CaBiS2Cl (C2/m), antimony incorporated on the bismuth sublattice, 1 in 6 / WC / calculated widest gap near the Fermi level 1.788 eV / calculated gap between filled and empty levels 1.788 eV
CaY3Pt8 (P3m1), iridium incorporated on the platinum sublattice (site 2 of 4), 1 in 24 / SevenNet-0 (machine-learned potential) / substitution energy 0.61 eV
Ag2SeS3Ta2O14 (Pm) / rev-vdW-DF2 / volume 13.9 Å³ per atom
HgZn2S2Se (R3m) / GGA-PBEsol / energy of formation -0.54 eV per atom
RuSbAs (P2_1/c), (001) surface plane, 11.4 Å film / HISS+SOC / calculated band gap 0.00 eV
Nb3Au (P4/mmm), (110) surface plane, 9.5 Å film / r²SCAN / mean distance to the nearest neighbour 2.730 Å / distance between the film's outermost nuclei 7.220 Å / shortest distance between two atoms 2.674 Å
Mg4AgGa5 (P4/mmm), (101) surface plane, 6.0 Å film / GGA-PBEsol (remark: doubtful: the cells may differ in a second way, such as a distortion that only some of them made, so their differences needn't come from the stated change) / work function 3.99 eV
Ni3GaC (R-3m) / GGA-PBEsol / volume 10.4 Å³ per atom
NiSiP2 (P3m1), gallium incorporated on the silicon sublattice, 1 in 9 / HSE (remark: doubtful: this method may have relaxed the cell to another structure than the given one) / density of states within about 0.4 eV of the Fermi level 0.208 states/eV per atom
CaPtAs (P-6m2), (11-20) surface, 4.2 Å film / MVS / work function 4.06 eV
Y8FeGa2 (C2/m), (110) surface plane, 9.5 Å film / r2SCAN+rVV10 / density of states within about 0.2 eV of the Fermi level 1.101 states/eV per atom
fergusonite yttrium orthoniobate / optPBE-vdW / calculated widest gap near the Fermi level 3.696 eV / calculated gap between filled and empty levels 3.696 eV [experimental value: band gap = 4.4 eV (transmittance)]
sodium tetrahydridoborate (NaBH4) (P4_2/nmc), (110) surface plane, 9.0 Å film / vdW-DF-C09 / ionization potential 7.07 eV
NiAu4Sn10 (R-3m), (0001) surface plane, 19.9 Å film / r²SCAN / density of states within about 0.2 eV of the Fermi level 0.433 states/eV per atom
BeHg3Te4 (P-43m) / r²SCAN / shear modulus (Hill average) 17.72 GPa / Young's modulus (Hill average) 46.90 GPa / elastic constant C11 58.84 GPa / elastic constant C12 36.88 GPa / elastic constant C44 24.43 GPa / Poisson's ratio (Hill average) 0.323
CaScTiPt2 (I-4m2) / GGA-PBEsol / volume 20.7 Å³ per atom
Hf2O (Pnnm) / HSE (remark: doubtful: it includes the strain energy of another functional's geometry) / energy of formation -1.79 eV per atom
HgZnSSe (Cm), Cl substituting for S (next to 1 Hg and 3 Zn), 1 in 9 / HSE / calculated widest gap near the Fermi level 0.573 eV / calculated gap between filled and empty levels 0.000 eV
In3Al2N3P2 (Cm), (010) surface, 7.2 Å film / r²SCAN / ionization potential 5.31 eV
Ge7S2Te5 (Cm), Se substituting for Te (site 3 of 5), 1 in 15 / r²SCAN / substitution energy -0.26 eV
caesium tribromide (CsBr3) (Pnma), (001) surface plane, 14.3 Å film / WC / electron affinity 4.16 eV
WCr (Imma) / PBEsol+DMFT / largest lasting moment of a d shell in the paramagnet 0.141 μB / largest instantaneous moment of a d shell 1.876 μB / mass enhancement of the quasiparticles 1.166
HfTaAu (P4/nmm), (100) surface plane, 10.3 Å film / optB88-vdW / calculated band gap 0.00 eV
CsBaIrH6 (F-43m) / vdW-DF / volume 17.1 Å³ per atom